Simulation summary

Crystal & Space group & Method & Calculated energy gap [eV] & observed \\
\hline
Cu$_2$Al$_2$TeS$_3$ & C2 & DFT-HSE06 & 2.39 & - \\
titanite-type CaSi2O5 & C2/c & DFT-HSE06 & 6.96 & - \\
GeS$_2$ & P$\bar{3}$m1 & DFT-HSE06 & 1.29 & GeS2 (amorphous): optical gap 3.15 eV \\
LiAsTeO6 & P321 & r²SCAN+rVV10 & 2.46 & - \\
MgSe2 & Pnnm & DFT-HSE06 & 2.02 & - \\
Y$_3$Cu$_3$P$_4$ & R$\bar{3}$m & DFT-HSE06 & 0.00 & - \\
NbS3-I & P-1 & DD-RSH-CAM with spin-orbit coupling & 1.10 & band gap 1.0 eV (photoconduction edge) \\
FePd$_6$ & C2/m & DFT-r2SCAN & 0.00 & - \\
ScTe2 & Pa-3 & DFT-HSE06 & 0.00 & - \\
MgSc$_4$Al$_6$O$_{16}$ & C2/m & DFT-r2SCAN & 4.97 & - \\
SrAuO2 & C2/m & DFT-HSE06 & 2.86 & - \\
Cu6AuGa3Al4O14 & R3 & DFT-r2SCAN & 1.73 & - \\
Al2W3O12 & Pbcn & DFT-HSE06 & 6.12 & - \\
ZrVReO$_8$ & P2$_1$ & DFT-HSE06 & 3.12 & - \\
double perovskite WCdBa$_{2}$O$_{6}$ & - & DFT-r2SCAN & 3.52 & - \\
AlNbN$_2$ & P6$_3$/mmc & HSEsol & 1.50 & - \\
Li$_8$TlBi$_2$InO$_{12}$ & P2 & DFT-r2SCAN & 0.97 & - \\
CuHgBeInTe4 & I-4 & DFT-HSE06 & 1.16 & - \\
Cu$_2$AuPS$_4$ & I$\bar{4}$2m & HSE06+D3 & 2.03 & - \\
Sc2Ti3CN4 & I4/mmm & DFT-r2SCAN & 0.00 & - \\
HgMo$_2$Te$_4$ & P$\bar{6}$m2 & DFT-HSE06 & 1.11 & - \\
Ga$_8$SbBr$_8$Cl$_7$ & P1 & rev-vdW-DF2 & 1.56 & - \\
CuGaCl$_4$ & P$\bar{4}$2c & DFT-HSE06 & 3.78 & - \\
Ca$_4$Ga$_2$As$_2$S$_3$ & R$\bar{3}$m & DFT-HSE06 & 1.44 & - \\